[vdW-DF-cx] ilmenite NaBiO3 (R-3): calculated smallest direct gap = 1.37 eV
[PBE0] tetragonal Pb3O4 (P42/mbc): calculated smallest direct gap = 2.91 eV
[HSEsol] orthorhombic Sr2Si5N8 (Pmn21): calculated smallest direct gap = 4.49 eV; vs experiment: optical gap 4.4 eV (approximate, reflection spectrum)
[r2SCAN meta-GGA] monoclinic KAsSe2 (Cc): calculated smallest direct gap = 1.94 eV
[B3LYP] trigonal Rb2ZrF6 (P-3m1): calculated smallest direct gap = 9.32 eV
[rVV10] Sr-åkermanite (Sr2MgSi2O7) (P-421m): calculated smallest direct gap = 4.53 eV
[PBE0] c-In2O3: calculated smallest direct gap = 3.33 eV; vs experiment: band gap 2.9 eV (cubic bixbyite)
[B3LYP] calcite-type GaBO3: calculated smallest direct gap = 6.19 eV
[CAM-B3LYP] K2Hg3Sn2S8 (Aea2), on the r2SCAN+rVV10 structure: calculated smallest direct gap = 5.56 eV
[r2SCAN0] monoclinic Zn2MoO4(SeO3) (P21): calculated smallest direct gap = 6.49 eV
[LC-ωPBE] orthorhombic LaInO3, based on the r2SCAN crystal structure: calculated smallest direct gap = 9.66 eV
[HSEsol] zincblende BP (F-43m): calculated smallest direct gap = 4.34 eV; vs experiment: BP (F-43m): smallest direct gap 4.25 eV (film, photo- and electroreflectance)
[r2SCAN0] orthorhombic AgIO3 (Pca21): calculated smallest direct gap = 5.17 eV; vs experiment: band gap 3.4 eV (approximate value)
[r2SCAN meta-GGA] orthorhombic BaTm2ZnO5 (Pnma) (remark: 4f levels left out): calculated smallest direct gap = 3.68 eV
[HSE06, corrected for spin-orbit coupling] alpha-SnO (P4/nmm): calculated smallest direct gap = 2.66 eV; vs experiment: smallest direct gap 2.27 eV
[SCAN] orthorhombic Sr(OH)2 (Pnma): calculated smallest direct gap = 4.84 eV